Calculated properties

At the HSE06@PBE level, rubidium bromide (Fm-3m) (at the lattice parameters of RbI) shows a calculated band gap of 4.94 eV. As measured, unstrained RbBr (NaCl structure, Fm-3m) has a band gap of 7.2 eV. At the LDA level, InSn (P6_3/mmc) ((11-20) in-plane biaxial strain of -0.5%) shows a calculated band gap of 0.00 eV. Experimentally, unstrained InSn (phase not stated) has a band gap of 0 eV (a metal, no gap). According to LDA, low quartz (silica) has a calculated band gap of 7.11 eV. As measured, it has a band gap of 9.0 eV (quartz, approximate). At the PBEsol+U level, Bi2MnAlO6 (P4/mmm) (at 8 GPa) shows a calculated band gap of 0.00 eV. According to GLLB-SC, ordered In0.5Ga0.5S0.5Se0.5 (P3m1) has a calculated band gap of 1.45 eV. According to PBE, PtPdNi2Si4 (Pm) (+0.8% biaxial strain in the (010) plane) has a calculated band gap of 0.00 eV. According to LAK, Co2Ni3Si10 (I4/mmm) (under 6 GPa) has a calculated band gap of 0.00 eV. At the r²SCAN+D4 level, ordered Mg0.375Cd0.125Zn0.5O (Pm) shows a calculated band gap of 1.94 eV. At the PBE level, Pd2CuSn (P21/m) (on the lattice of Ag2CuSn) shows a calculated band gap of 0.00 eV. According to rev-vdW-DF2, AlB7P8 (Pmm2) has a calculated band gap of 0.23 eV. According to GW (G0W0@PBEsol), Zr2N2O (I4/mmm) (under 1.5 GPa) has a calculated band gap of 2.72 eV. At the r2SCAN level, NiZnGa2 (P-3m1) (under 2 GPa) shows a calculated band gap of 0.00 eV. At the vdW-DF-cx level, InGaO3 (R3c) (+0.8% uniaxial strain along [11-20]) shows a calculated band gap of 1.65 eV. Measurements on unstrained InGaO3 (β-Ga2O3 type, C2/m) find a band gap of 3.3 eV (approximate). At the AM05 level, Pt2GeSi (Pmn21) (-0.75% biaxial strain in the (010) plane) shows a calculated band gap of 0.00 eV. At the PBEsol level, NaGa4 (I4/mmm) (ε_biax = -3.6% in the (001) plane, all other strains zero) shows a calculated band gap of 0.00 eV. At the TPSS level, HfNbCN (R3m) (+3% uniaxial strain along [1-100], other dimensions held) shows a calculated band gap of 0.00 eV. According to HSE06@PBE, CaSrZr2O6 (P4/mmm) (at 3 GPa) has a calculated band gap of 5.22 eV. According to WC, GaBP2 (R3m) has a calculated band gap of 0.39 eV. According to PBEsol, SrCd2As2 (P-3m1) (at the lattice parameters of SrCd2P2) has a calculated band gap of 0.40 eV. According to rSCAN, NbW3Mo2 (Amm2) (+2.25% uniaxial strain along [010]) has a calculated band gap of 0.00 eV. According to HSE06@PBE, demicheleite-(Br) (BiSBr) (Pnma) (+3% biaxial strain in the (100) plane, other dimensions held) has a calculated band gap of 2.55 eV. In the lab, unstrained BiSBr (Pnma) shows a band gap of 1.95 eV (experimental value quoted from Springer Materials). According to LDA, InScNAs (P3m1) (at the lattice parameters of InGaNAs) has a calculated band gap of 0.00 eV. According to PBE, ordered Cd0.4Zn0.6S (R3m) ((0001) in-plane biaxial strain of +3.6%) has a calculated band gap of 1.27 eV. At the PBEsol level, lithium arsenate (I4/mmm) (at the lattice parameters of Li3TaO4) (remark: doubtful) shows a calculated band gap of 1.42 eV.